Simulation summary

K4SrSe2F2 (P4/mmm), +1.2% uniaxial strain along [001] by PBE+D3(BJ) => E<sub>strain</sub> -0.066 meV atom⁻¹, longitudinal stress in uniaxial tension (+) or compression (−) 0.052 GPa
GeN<sub>3</sub>O<sub>2</sub>Y<sub>3</sub> (#42), (001) biaxial strain, ε = -0.75% by DFT (PBEsol) => volume 12.2 A^3/atom
HfTe5 (Cmcm), +2% biaxial strain in the (010) plane by PBE+D3(BJ) => volume 32.8 A^3/atom [experimental value: unstrained HfTe5 (Cmcm): volume = 32.95 Å³/atom (diffraction)]
AuGa2 (Fm-3m) by DFT (PBEsol) => a 6.083 Å, ρ<sub>calc</sub> 9.930 g/cm^3, mean nearest-neighbour (NN) spacing 2.634 Å [experimental value: a = 6.07 Å (fluorite type (C1))]
Fe<sub>3</sub>Mn<sub>2</sub>Ni<sub>5</sub> (#10), (001) biaxial strain, ε = -1.5% by MACE-MPA-0 (machine-learned potential) => E<sub>strain</sub> 4.464 meV atom⁻¹, mean in-plane normal stress in the tension-positive convention -4.199 GPa
NiPtAsI (P3m1), at 4 GPa by DFT (PBE) => volume change -4.785 %
InBr (Cmcm), -2% uniaxial strain along [100] by DFT-LDA => E<sub>strain</sub> 0.684 meV atom⁻¹, longitudinal stress in uniaxial tension (+) or compression (−) -0.320 GPa
CdTe<sub>3</sub>Zn<sub>2</sub> (#156) by PET-OMAD-S (machine-learned potential) => polycrystalline shear modulus in the Voigt-Reuss-Hill approximation 19.39 GPa, Young's modulus (Voigt–Reuss–Hill average) 50.84 GPa, elastic stiffness c11 74.05 GPa, elastic stiffness c12 30.78 GPa, elastic stiffness c13 27.83 GPa, elastic stiffness c33 82.58 GPa